Computed values

Within DFT (PBE), HfZrMoN3 in P3m1 (+2.4% biaxial strain in the (0001) plane) is found to have a volume of 11.6 Å³ per atom.

Within PET-MAD-S 1.6 (machine-learned potential), PtNi₃Si₄ in Pm, #6 (under biaxial strain of +1.5% in the (001) plane) is found to have a volume of 12.9 Å³ per atom.

FePtNi₄ in P3m1, #156 was studied in PET-OMat-S (machine-learned potential), where its volume equals 12.0 Å³ per atom.

Within DFT-LDA, Sb₂S₃ in C2/m, #12 is found to have a volume of 22.9 Å³ per atom. Experimentally, Sb2S3 (Pnma) has a volume of 24.41 Å³/atom (diffraction).

TaW₆ in Fmmm, #69 was studied in SevenNet-l3i5 (machine-learned potential), where its volume equals 16.4 Å³ per atom.

Ruddlesden-Popper Sr₂SnO₄ in I4/mmm, #139 (under biaxial strain of -0.8% in the (110) plane) was studied in DFT (PBEsol), where its volume equals 14.7 Å³ per atom.

Within r2SCAN+rVV10, Ta₂VP₃ in P-6, #174 is found to have a volume of 16.8 Å³ per atom.

Within r2SCAN meta-GGA, TaNbCSi in R3m, #160 is found to have a volume of 14.1 Å³ per atom.

Within PET-OMat-S+D3(BJ) (machine-learned potential), ordered WS₀.₅Se₁.₅ in P-3m1, #164 (pressurized to 1 GPa) is found to have a volume of 19.0 Å³ per atom.

Within PBE+D3, CdSiN₂ in R3m, #160 is found to have a volume of 12.4 Å³ per atom.

AlB₃N₄ in Pmm2, #25 was studied in PBE+D3(BJ), where its volume equals 9.9 Å³ per atom.

Within PET-OMat-S (machine-learned potential), ordered PbS₀.₅Se₀.₅ in C2/m, #12 is found to have a volume of 28.5 Å³ per atom.